DFT results

| Formula | Symmetry | System | Method | Remark | Result | expt. |
|---|---|---|---|---|---|---|
| alpha-WB | I41/amd | - | PET-OMat-S (machine-learned potential) | - | atomic volume 10.5 Å^3/atom | volume = 10.27 Å³/atom (diffraction) |
| Zn2SeTe | R3m | neutral Se interstitial, under +0.5% of biaxial strain in the (0001) plane ({111} on the underlying cubic axes), 28-atom cell, from the pure elements | DFT-LDA | doubtful: it includes the strain energy of another functional's geometry | formation energy 1.23 eV | - |
| trigonal Hf2ZrSe5Te | P3m1 | Bi dopant on a Te site (Bi(Te)), 1 in every 4 substituted | PBE+D3(BJ) | - | substitutional energy 1.35 eV | - |
| jadeite (NaAlSi2O6) | C2/c | - | DFT (PBE) | - | average distance d_avg from Al to the 6 nearest atoms 1.954 Å | - |
| Cd4Te3Se | P-43m | - | DFT (PBEsol) | - | unit-cell parameter a 6.393 Å; mass density 5.793 g/cm3; ⟨dNN⟩ 2.720 Å; average distance d_avg from Se to the 4 nearest atoms 2.672 Å | - |
| monoclinic WP2(100) surface | - | d_slab = 7.4 Å | DFT (PBE) | - | calculated band gap Eg 0.00 eV | bulk WP2 (Cmc21): band gap = 0 eV (a metal, no gap) |
| Fe2CoPd | P4/mmm | (110) surface, 5.7 Å film | revPBE | - | workfunction 4.40 eV | - |
| monoclinic ordered Sn0.75Ge0.25S0.25Se1.75 | Pm | - | SevenNet-0+D3(BJ) (machine-learned potential) | - | B0 25 GPa | - |